Within GGA-PBE, a neutral Si vacancy (site 1 of 2) in Si3GeO8 in Cmmm (24-atom cell) (remark: doubtful: the moment doesn't fit the electron count, so bands are partly filled on this k-mesh) is found to have a total magnetization of the cell of 3.655 μB and a maximum local spin moment of 0.434 μB.
The (001) surface of Fe4Ni in I4/mmm (21.3 Å film) was studied in revPBE, where its net spin moment equals 2.31 μB/atom.
Within PBE+D3(BJ), the neutral Cu interstitial in 1T-TiSe2 (under -3.6% of biaxial strain in the (0001) plane, 27-atom cell, Ti-rich) is found to have a formation energy of 0.22 eV.
In2GaAlSe6 in R3 was studied in GGA-PBE, where its lattice constant a equals 6.743 angstrom, its c equals 18.32 angstrom, its theoretical density equals 5.525 g/cm3, its ⟨d_NN⟩ equals 2.610 angstrom and its Se–neighbour distance averaged over the 4 closest atoms equals 2.709 angstrom.
Al3PN2 in Cmc2_1 was studied in PET-OMAD-S (machine-learned potential), where its average volume per atom equals 13.0 Å³ per atom.
LaPtInSi2 in Pmm2 was studied in GGA-PBE, where its lattice constant a equals 4.380 angstrom, its b-axis lattice constant equals 4.531 angstrom and its c equals 10.40 angstrom.
A neutral Li interstitial in cristobalite-type BPO4 in I-4 (30-atom cell) was studied in r²SCAN, where its calculated max. energy gap near E_F equals 8.041 eV and its calculated energy gap between occupied and unoccupied states equals 0.000 eV.
Au in Im-3m was studied in r²SCAN, where its density of states within about 0.4 eV of the Fermi energy equals 0.293 states/eV per atom.
Within r²SCAN, monoclinic ZrO2 is found to have an average volume per atom of 11.8 Å³ per atom. Experiment gives ZrO2 (P21/c) a volume of 11.72 Å³/atom (diffraction).
Within RPBE, Zn2SSe (11-20) in P3m1 (7.9 Å film) is found to have an ionization energy of 5.95 eV.
Within PBE+D3(BJ), Bi replacing Se in ScVSe2Te2 in P-6m2 (1 in 8) is found to have a ΔE_sub of 1.54 eV.
Within GGA-PBEsol, TiMnGa2 (110) in Pmmm (6.6 Å film) is found to have a density of states within about 0.2 eV of the Fermi energy of 0.802 states/eV per atom, a degree of spin polarisation around E_F of -10.89 % and a maximum local spin moment of 2.801 μB.
ZrNbO4 in P-4m2 was studied in MACE-MPA-0 (machine-learned potential), where its average volume per atom equals 11.3 Å³ per atom.
As replacing Te in a sheet of Y2Te2Se (1 in 14) was studied in HSE03 (remark: doubtful), where its total magnetization of the cell equals 1 μB.
ScAlO3 in R32 was studied in SevenNet-l3i5+D3(BJ) (machine-learned potential), where its single-crystal elastic constant C44 equals 97.23 GPa.
Within HSE06@PBE, RbGaF4 (100) in I-4m2 (11.1 Å film) is found to have a calculated bandgap of 7.37 eV.
Lu4Se3S in Pm-3m was studied in r²SCAN, where its formation energy from the elements equals -1.84 eV per atom.
Within GGA-PBE, Ge2Si2N4SO in Cm (remark: doubtful) is found to have a hole eff. mass (directional harmonic avg.) of 1.520 m₀.
Within GGA-PBE, Pt4NiSi5 in P3m1 is found to have a density of states within about 0.4 eV of the Fermi energy of 0.368 states/eV per atom.
A neutral Au vacancy (site 3 of 3) in Th3Au4 in R-3 (28-atom cell, Au-rich) was studied in GGA-PBEsol, where its formation energy equals 2.09 eV.
LuRu2Si2 in I4/mmm was studied in r2SCAN+rVV10, where its density of states within about 0.4 eV of the Fermi energy equals 0.430 states/eV per atom.
Within MACE-MPA-0 (machine-learned potential), Te replacing Se in Li4SrSe2Br2 in P4/mmm (1 in 8) is found to have a ΔE_sub of 0.64 eV.
As substituting for Sn in GeSi2C2Sn in I-4m2 (1 in 5) was studied in r²SCAN, where its density of states within about 0.4 eV of the Fermi energy equals 0.096 states/eV per atom.
Within SCAN, Zr5ScGaTe2 in Amm2 is found to have a density of states within about 0.4 eV of the Fermi energy of 0.479 states/eV per atom.